DFT results

CsCl-type PdMg (Pm-3m) by PET-OMat-S (machine-learned potential) => volume 16.2 Å³/atom; vs observed: volume 15.19 Å³/atom (diffraction)
spinel CoCr2O4 (Fd-3m), -2.4% biaxial strain in the (001) plane by PBEsol => volume 10.0 Å³/atom; vs observed: unstrained CoCr2O4 (Fd-3m): volume 10.34 Å³/atom (diffraction)
PdIrSi2 (Pmc2_1) by PBE => volume 14.8 Å³/atom
tungsten disulfide (WS2) (P6_3/mmc) by PBE+D3(BJ) => lowest optical phonon at the zone centre (negative if imaginary) 29.22 cm⁻¹, mean electronic relative permittivity 11.63, long-wavelength refractive index (mean over directions) 3.410; vs observed: refractive index 2.44 (layered, uniaxial, at 1550 nm, along c, spectroscopic ellipsometry); WS2 (3R, R3m): electronic permittivity 19 (in the basal plane, 298 K, derived from reflectance at 0.83 um)
Mn2Co3S2 (R-3m), -3% biaxial strain in the (0001) plane by PBEsol => density of states within about 0.2 eV of the Fermi level 0.769 states/eV per atom, spin polarisation near the Fermi level 67.02 %, largest spin moment on one atom 3.409 μB, energy relative to the unstrained cell 19.17 meV/atom, mean in-plane stress, positive in tension -8.770 GPa
NbSeTe (P-6m2), P-6m2 order with 5% unlike pairs by LDA (remark: doubtful) => density of states within about 0.4 eV of the Fermi level 0.773 states/eV per atom
HgIn2Se4 (I-4) by PBE => calculated smallest direct gap 0.656 eV; vs observed: band gap 1.45 eV
ordered WSe1.25Te0.75 (P3m1) by r²SCAN => density of states within about 0.4 eV of the Fermi level 0.385 states/eV per atom
TaCrN2 (P4/mmm), +1.5% biaxial strain in the (001) plane by HSE06 => largest spin moment on one atom 3.195 μB
WTa (Pm-3m) by PBEsol => density of states within about 0.4 eV of the Fermi level 0.710 states/eV per atom
CuAgO (Cmcm) by GW (G₀W₀@PBE) => calculated band gap 1.46 eV
WC-type TaC (P-6m2) by PBEsol => formation energy -0.24 eV/atom; vs observed: TaC (Fm-3m): formation enthalpy -146.5 kJ/mol (298 K)